When CaNH (space group Pnma) is calculated with DFT (r2SCAN), the low-frequency dielectric constant is 26.0. When CaAu$_4$Zn$_2$ (space group I4/mmm) is calculated with r2SCAN+rVV10, the calculated band-gap energy is 0.00 eV. We ran DFT (r2SCAN) on K$_2$LiNbO$_4$ (space group P2$_1$) and found that its optical dielectric constant calculated with r2SCAN is 2.78. When RbGaH4 (space group F-43m) is calculated with DFT (PBEsol), the mean atomic volume is 17.0 Å3/atom. We ran DD-r2SCANH with spin-orbit coupling on CdGeO$_3$ ilmenite (space group R$\bar{3}$) and found that its calculated band-gap energy is 4.39 eV. We ran hybrid DFT (HSE06) on HBO$_2$ (space group Cc) and found that its calculated band-gap energy is 9.21 eV. When SbSeBr (space group Pnma) is calculated with DFT (r2SCAN), the electron effective mass m* is 0.36 m0. We ran DFT (r2SCAN) on KBaCu$_2$P$_2$ (space group P$\bar{3}$m1) and found that its theoretical density is 4.41 g/cm^3, its formation energy with respect to competing phases is 39 meV atom⁻¹, its cohesive energy (E$_{coh}$) is 3.53 eV atom⁻¹ and its density of states at the Fermi level is 0.22 per eV per atom. We ran r2SCAN with spin-orbit coupling on PbMgAu2S4 (space group I-4) and found that its E$_{inv}$ (r2SCAN, negative for inverted bands) is -0.29 eV. When vacancy-ordered double perovskite Cs2PdBr6 (space group Fm-3m) is calculated with hybrid DFT (HSE06), the calculated E$_g$ (direct) is 1.53 eV. When HfTi2InB2 (space group R3m) is calculated with DFT (PBE), the theoretical density is 7.73 g/cm^3, the formation energy with respect to competing phases is 52 meV atom⁻¹, the cohesive energy (E$_{coh}$) is 5.86 eV atom⁻¹ and the density of states at the Fermi level is 0.53 per eV per atom. We ran DFT (r2SCAN) on CaGe$_3$Sb$_3$Te (space group P4/mmm) and found that its spectral width of the hyperbolic region is 0.14 eV, its chroma C* is 2, its CIELAB lightness is 91, its color coordinate a* is 0.00, its yellowness (b*) is 2 and its smallest principal plasma frequency ħω_p is 2.69 eV. As measured, Ag2Te (P21/c) has a volume of 22.61 Å³/atom (diffraction). We ran DFT (r2SCAN) on β-Ag$_2$Te and found that its mean atomic volume is 23.1 Å3/atom. Experimentally, CsF (Fm-3m) has a highest zone-centre phonon of 127 cm⁻¹ (film, far-infrared transmission). When B1 CsF is calculated with DFT (r2SCAN) (remark: without LO-TO splitting), the highest-frequency Γ mode without LO–TO splitting is 124 cm⁻¹. We ran r2SCAN+rVV10 on RbInTe$_2$ (space group I4/mcm) and found that its DOS effective mass of electrons m$_{de}$ is 0.31 m0, its m*$_e$ along the lightest axis is 0.28 m0, its maximum directional electron effective mass is 0.35 m0, its CB to CB+1 separation ΔE at the CBM k-point is 2.13 eV, its hole DOS mass is 2.47 m0 and its hole effective mass in the lightest direction is 0.75 m0. When Yb$_2$Pd$_2$In (space group P4/mbm) is calculated with PBEsol, at 300 K with vibrations, the PBEsol volume at 300 K including vibrational effects is 21.47 Å3/atom.